Calculated properties

In the lab, CrCl2 (Pnnm) shows a formation enthalpy of -395 kJ/mol (standard enthalpy). HSE06+D3 predicts that CrCl2 (Pnnm) (remark: D3 may have made this false) has a formation energy from the elements of -1.6 eV per atom. MS2 gives B2 TiOs (Pm-3m) a formation energy from the elements of -0.7 eV per atom. optB88-vdW gives L10 MnPt a formation energy from the elements of -0.5 eV per atom. Measurements on TmAs (Fm-3m) find a formation enthalpy of -72.8 kcal/mol (NaCl structure). PBE0 gives rock-salt TmAs a formation energy from the elements of -1.7 eV per atom. In the lab, ZrAl3 (I4/mmm) shows a formation enthalpy of -206.4 kJ/mol (D023 tetragonal (tI16), 298 K, solution calorimetry in liquid Al). HSE06 hybrid DFT predicts that D023 ZrAl3 (I4/mmm) has a formation energy from the elements of -0.6 eV per atom. r2SCAN+rVV10 gives L12 Fe3Pt (Pm-3m) a formation energy from the elements of -0.1 eV per atom. Experiment gives RuGa2 (Fddd) a formation enthalpy of -123 kJ/mol (powder, high-temperature direct synthesis calorimetry). r2SCAN0 gives RuGa2 (Fddd) a formation energy from the elements of -0.6 eV per atom. In experiments on NbCr2 (Fd-3m), the formation enthalpy is -8.701 kJ/mol (drop solution calorimetry). revPBE gives C15 NbCr2 (Fd-3m) a formation energy from the elements of 0.0 eV per atom.